Calculated properties

PBEsol run on ZrRuSi in P-62m, at 12 GPa finished: lattice parameter a = 6.539 Å, c = 3.592 Å, ρ_calc = 8.256 g/cm3, mean NN distance = 2.518 Å, minimum first-shell coordination distance d_min of Zr = 2.665 Å, longest center-to-vertex distance in the Zr coordination polyhedron = 2.966 Å [measured: ZrRuSi (Fe2P type, P-62m) at ambient pressure: a = 6.684, c = 3.672 Å (298 K)]
PBEsol run on monoclinic CuMnO₂ in C2/m, +0.75% [010] uniaxial strain finished: lattice parameter a = 5.512 Å, b-axis lattice constant = 2.897 Å, c = 5.835 Å, ρ_calc = 5.522 g/cm3, mean NN distance = 1.848 Å, minimum first-shell coordination distance d_min of O = 1.820 Å [measured: CuMnO2 (C2/m): a = 5.592, b = 2.883, c = 5.892 Å (on the paper's own axes); unstrained CuMnO2 (crednerite, C2/m): density 5.49 g/cm³ (calculated from cell)]
PBE run on tetragonal Mg₁₂LuMn₄Al₁₂ in I4̄2m finished: lattice parameter a = 10.26 Å, c = 10.28 Å
PBEsol run on CdSiN2 in R3m finished: lattice parameter a = 3.133 Å, c = 17.13 Å, ρ_calc = 5.766 g/cm3, mean NN distance = 1.833 Å, minimum first-shell coordination distance d_min of Si = 1.631 Å, longest center-to-vertex distance in the Si coordination polyhedron = 1.631 Å
LDA run on monoclinic In₂AlPAs₂ in Cm, P = 1.5 GPa finished: lattice parameter a = 13.55 Å, b-axis lattice constant = 4.102 Å, c = 5.788 Å, ρ_calc = 4.990 g/cm3, mean NN distance = 2.426 Å, minimum first-shell coordination distance d_min of In = 2.512 Å
PBEsol run on SnSSe, sheet finished: lattice parameter a = 3.728 Å, b-axis lattice constant = 6.445 Å, mean NN distance = 2.621 Å, height difference Δz between the highest and lowest atoms = 3.240 Å
PBEsol run on orthorhombic TaNb₂N₃ in Amm2, +1.5% [010] uniaxial strain finished: lattice parameter a = 2.857 Å, b-axis lattice constant = 2.975 Å, c = 15.15 Å, ρ_calc = 10.54 g/cm3, mean NN distance = 2.210 Å, minimum first-shell coordination distance d_min of N = 2.196 Å
PBEsol run on tetragonal Sc₅In₂N₇ in I4/mmm, biaxially strained by -2.25% in the (001) plane finished: lattice parameter a = 3.123 Å, c = 32.40 Å, ρ_calc = 5.807 g/cm3, mean NN distance = 2.208 Å, minimum first-shell coordination distance d_min of In = 2.208 Å, longest center-to-vertex distance in the In coordination polyhedron = 2.390 Å
PBE run on trigonal CsAu₃O₂ in P3̄m1 finished: lattice parameter a = 6.177 Å, c = 5.253 Å, ρ_calc = 7.232 g/cm3, mean NN distance = 2.355 Å, minimum first-shell coordination distance d_min of O = 2.042 Å, longest center-to-vertex distance in the O coordination polyhedron = 2.042 Å
PBE run on tetragonal Ni₅Pd₃ in I4/mmm, biaxially strained by -1% in the (001) plane finished: lattice parameter a = 5.245 Å, c = 7.345 Å, ρ_calc = 10.07 g/cm3, mean NN distance = 2.610 Å, minimum first-shell coordination distance d_min of Pd = 2.610 Å, longest center-to-vertex distance in the Pd coordination polyhedron = 2.623 Å
r²SCAN+rVV10 run on MgSnSeTe in P-6m2, at 1.5 GPa finished: lattice parameter a = 4.421 Å, c = 15.96 Å, ρ_calc = 4.298 g/cm3, mean NN distance = 2.685 Å, minimum first-shell coordination distance d_min of Mg = 2.625 Å, longest center-to-vertex distance in the Mg coordination polyhedron = 2.681 Å
PBE+U run on Rb2LiV3F12 in R-3m finished: lattice parameter a = 7.503 Å, c = 17.84 Å
PBEsol run on hexagonal Zr₃Fe₄Sb₂ in P6̄2m, +3% [112̄0] uniaxial strain finished: lattice parameter a = 6.576 Å, c = 3.897 Å, ρ_calc = 8.276 g/cm3, mean NN distance = 2.477 Å, minimum first-shell coordination distance d_min of Fe = 2.396 Å, longest center-to-vertex distance in the Fe coordination polyhedron = 2.921 Å
PBEsol run on monoclinic In₂Ga₃AlN₆ in Cm, biaxially strained by +1.5% in the (100) plane finished: lattice parameter a = 17.07 Å, b-axis lattice constant = 3.325 Å, c = 5.757 Å, ρ_calc = 5.934 g/cm3, mean NN distance = 1.957 Å, minimum first-shell coordination distance d_min of In = 2.096 Å
r2SCAN run on tetragonal ordered Ta₀.₅Nb₀.₅Ga₃ in P4/mmm, biaxially strained by -1.5% in the (001) plane finished: lattice parameter a = 3.733 Å, c = 8.747 Å, ρ_calc = 9.431 g/cm3, mean NN distance = 2.639 Å, minimum first-shell coordination distance d_min of Ta = 2.639 Å, longest center-to-vertex distance in the Ta coordination polyhedron = 2.872 Å
PBEsol run on tetragonal In₃AsSb₂ in I4̄m2 finished: lattice parameter a = 4.520 Å, c = 19.07 Å, ρ_calc = 5.652 g/cm3, mean NN distance = 2.743 Å, minimum first-shell coordination distance d_min of As = 2.683 Å, longest center-to-vertex distance in the As coordination polyhedron = 2.683 Å
PBEsol run on HfNbSeSTe2, sheet finished: lattice parameter a = 7.182 Å, b-axis lattice constant = 12.47 Å, mean NN distance = 2.623 Å, height difference Δz between the highest and lowest atoms = 3.841 Å, minimum first-shell coordination distance d_min of Hf = 2.511 Å, longest center-to-vertex distance in the Hf coordination polyhedron = 2.840 Å
PBE+D3(BJ) run on AlB3N4 in Imm2 finished: lattice parameter a = 2.639 Å, b-axis lattice constant = 12.72 Å, c = 4.710 Å, ρ_calc = 2.424 g/cm3, mean NN distance = 1.500 Å, minimum first-shell coordination distance d_min of Al = 1.663 Å
PBE run on rhombohedral ordered Al₀.₅Ga₀.₅F₃ in R3̄, biaxially strained by +2.25% in the (0001) plane finished: lattice parameter a = 5.181 Å, c = 12.83 Å, ρ_calc = 3.518 g/cm3, mean NN distance = 1.841 Å, minimum first-shell coordination distance d_min of Al = 1.830 Å, longest center-to-vertex distance in the Al coordination polyhedron = 1.830 Å
r2SCAN run on orthorhombic HfTa₂ZrSi₄ in Pmm2 finished: lattice parameter a = 3.041 Å, b-axis lattice constant = 8.506 Å, c = 5.220 Å, ρ_calc = 9.148 g/cm3, mean NN distance = 2.719 Å, minimum first-shell coordination distance d_min of Si = 2.683 Å
PBE+U run on Ni2InAlO5 in P63/mmc finished: lattice parameter a = 3.298 Å, c = 21.95 Å
PBE run on monoclinic IrCo₂ in C2/c finished: lattice parameter a = 7.764 Å, b-axis lattice constant = 4.514 Å, c = 4.912 Å, ρ_calc = 14.08 g/cm3, mean NN distance = 2.559 Å, cell angle beta (conventional cell) = 121.8 degrees
PBEsol run on monoclinic AlInO₂Se in P2/m, P = 10 GPa finished: lattice parameter a = 3.828 Å, b-axis lattice constant = 3.355 Å, c = 5.661 Å, ρ_calc = 6.123 g/cm3, mean NN distance = 1.990 Å, average of the 2 shortest interatomic distances from the Al site = 1.754 Å
PBE+D3(BJ) run on trigonal ordered Hf₀.₂₅Zr₀.₇₅Se₂ in P3̄m1, biaxially strained by +1% in the (0001) plane finished: lattice parameter a = 7.543 Å, c = 6.022 Å, ρ_calc = 6.066 g/cm3, mean NN distance = 2.682 Å, minimum first-shell coordination distance d_min of Hf = 2.674 Å, longest center-to-vertex distance in the Hf coordination polyhedron = 2.674 Å